We ran DFT (PBEsol) on Ge2SiN4 (space group P21/m) and found that its hole effective mass (harmonic mean over directions) is 1.458 m₀.
When Al2AsSb (space group R3m) is calculated with DFT-LDA, the hole effective mass (harmonic mean over directions) is 0.204 m₀, the modulus of rigidity (Hill average) is 35.00 GPa, the Young's modulus (Voigt–Reuss–Hill average) is 88.77 GPa, the elastic stiffness constant C11 is 116.0 GPa and the elastic stiffness constant C12 is 39.63 GPa.
When trigonal Sn3Ge4C (space group P3m1) ((10-10) biaxial strain, ε∥ = -2.25%, ε⊥ = 0) is calculated with DFT-LDA, the strain energy is 13.55 meV/atom and the average in-plane normal stress (+ tensile, − compressive) is -4.427 GPa.
We ran r2SCAN meta-GGA on monoclinic Ga4Al4As7Sb (space group Pm) (remark: doubtful: it includes the strain energy of another functional's geometry) and found that its formation energy from the elements is -0.5 eV per atom.
We ran MACE-MPA-0 (machine-learned potential) on chalcopyrite BeSnP2 (remark: without LO-TO splitting) and found that its top zone-centre optical mode is 510 cm-1.
We ran DFT (PBE) on orthorhombic RbSmFeS3 (space group Cmcm) and found that its length of lattice vector a is 4.046 Å, its cell length b is 14.97 Å and its c-axis lattice parameter is 10.70 Å.
When tetragonal NiPb3P4 (space group I-42m) ((100) biaxial strain, ε = +2%) is calculated with DFT (PBE), the mean atomic volume is 27 Å³ per atom.
When a nanosheet of Ga2SeS (ε_biax = +1% in plane) is calculated with PET-OMat-S (machine-learned potential) (remark: without LO-TO splitting), the top zone-centre optical mode is 314 cm-1.
When monoclinic Nb6C5 ((010) biaxial strain, ε = +3%) is calculated with optB88-vdW, the N(E) within ~0.4 eV of EF is 0.351 states/eV per atom.
We ran MACE-MPA-0 (machine-learned potential) on B1 aluminum phosphide and found that its Debye temperature from elastic constants is 545.0 K. When AlP (F-43m) is measured, the Debye temperature is 687 K (300 K).
We ran DFT (PBE) on Ti2VCN2 (space group C2) (Imm2 order) and found that its N(E) within ~0.4 eV of EF is 0.478 states/eV per atom and its energy per atom referenced to the Immm atomic arrangement is -2.260 meV/atom.
When tetragonal Na4CuCrF8 (space group P4/mmm) is calculated with PBE+U, the formation energy from the elements is -2.6 eV per atom.
We ran r2SCAN meta-GGA on trigonal Hf3Mo3C2N4 (space group P-3m1) (pressurized to 20 GPa) and found that its N(E) within ~0.4 eV of EF is 0.392 states/eV per atom.
When orthorhombic Ag11CuSn4 (space group Pmm2) ((001) biaxial strain, ε = +1.2%) is calculated with DFT (PBE) (remark: doubtful: the k-mesh, or the interpolation on it, may be too coarse), the N(E) within ~0.4 eV of EF is 0.254 states/eV per atom.
When CoNiAl2 (space group Pmm2) (-0.5% uniaxial strain along [001]) is calculated with DFT (PBE), the N(E) within ~0.2 eV of EF is 0.611 states/eV per atom, the Fermi-surface average of vF is 3.166 10⁵ m/s, the strain energy is 0.161 meV/atom and the uniaxial tensile stress (negative in compression) is -0.942 GPa.
When ScCu2InO4 (space group C2/m) (-3% biaxial strain in the (001) plane) is calculated with B3LYP, the calculated direct band gap is 3.469 eV.
When tetragonal Y2PdCdSn4 (space group P4/mmm) is calculated with DFT (PBE), the N(E) within ~0.2 eV of EF is 0.449 states/eV per atom.
We ran DFT (PBE) on rhombohedral Ag5As (space group R32) (remark: doubtful: it includes the strain energy of another functional's geometry) and found that its formation energy from the elements is 0.1 eV per atom.
We ran DFT (PBE) on KLaBiTaO6 (space group P4mm) and found that its length of lattice vector a is 4.034 Å, its c-axis lattice parameter is 10.20 Å, its mass per unit volume is 6.645 g cm⁻³ and its average nearest-neighbour interatomic distance is 2.185 Å.
We ran MACE-MPA-0+D3(BJ) (machine-learned potential) on GdAlO3 (space group R-3c) and found that its mean atomic volume is 10 Å³ per atom. When GdAlO3 (Pnma) is measured, the volume is 10.38 Å³/atom (295 K, diffraction).
When tetragonal PbCdF4 (space group P4/mmm) is calculated with GW (G0W0@LDA), the calculated direct band gap is 5.864 eV.
When SbAl2NP2 (space group I-4m2) is calculated with PET-OMAD-S (machine-learned potential), the mean atomic volume is 18 Å³ per atom.
When orthorhombic NbW2MoSe8 (space group Pmm2) ((010) biaxial strain, ε = +0.75%) is calculated with r2SCAN+D3(BJ) (remark: doubtful: the average over energy may be far from the value at the Fermi level itself, and can even change the other way), the N(E) within ~0.4 eV of EF is 0.233 states/eV per atom.
When orthorhombic NiGe (space group Pnma) (at 9 GPa) is calculated with PET-OMAD-S (machine-learned potential), the mean atomic volume is 12 Å³ per atom. In experiments on NiGe (Pnma) at ambient pressure, the volume is 13.40 Å³/atom (diffraction).